Simulation summary

Formula	Space group	System	Method	Result	measured
ordered Hg0.75Zn0.25S0.5Se0.5	Cmm2, #35	-	PET-OMat-S+D3(BJ) (machine-learned potential)	bulk modulus B0 54 GPa	-
U-Rh-Sn compound U2Rh2Sn	P4/mbm, #127	ε_biax = +4.5% in the (001) plane, all other strains zero	r2SCAN	theoretical energy gap 0.00 eV	unstrained U2Rh2Sn (P4/mbm): band gap = 0 eV (metallic, no gap)
K2MnCl4Br2	I4/mmm, #139	-1.2% uniaxial strain parallel to [001]	MACE-MPA-0 (machine-learned potential)	strain-induced change in total energy 0.172 meV per atom; axial stress under uniaxial loading (tensile positive) -0.161 GPa	-
In-Bi compound InBi	P42/mnm, #136	-	HSE06	theoretical energy gap 0.00 eV	-
Ti-Mo-Ru compound Ti2Mo2Ru	I4/mmm, #139	-	PBEsol	formation energy from the elements -0.43 eV atom⁻¹	-
Fe2Ga2O5	P-3m1	-	rVV10	bulk modulus B0 104 GPa	-
MgAgAlSe3 (magnesium silver aluminum selenide)	Cm, #8	-2% uniaxial strain parallel to [010]	HSE06	theoretical smallest valence-to-conduction band gap at the same k-point 1.917 eV; harmonic mean of the directional hole effective masses 0.856 mₑ; strain-induced change in total energy 1.816 meV per atom; axial stress under uniaxial loading (tensile positive) -1.158 GPa	-
AsFCl2	Cm, #8	P = 1 GPa	HSE06+D3(BJ)	theoretical smallest valence-to-conduction band gap at the same k-point 4.542 eV; harmonic mean of the directional hole effective masses 1.419 mₑ	-
MgZrF6 (magnesium zirconium fluoride)	Fm-3m, #225	-	MACE-MPA-0 (machine-learned potential)	volume per atom 16.6 Å³ per atom	-
ordered SnS0.4Se0.2Te0.4	R-3m, #166	P = 6 GPa	SevenNet-0 (machine-learned potential)	volume per atom 25.4 Å³ per atom	-
LaLuBi2	P4/mmm	-	PET-OMat-S (machine-learned potential)	volume per atom 33.8 Å³ per atom	-
Hf2TiSe6 (hafnium titanium selenide)	C2/m, #12	-0.5% uniaxial strain parallel to [010]	HSE06+D3	theoretical energy gap 0.65 eV	-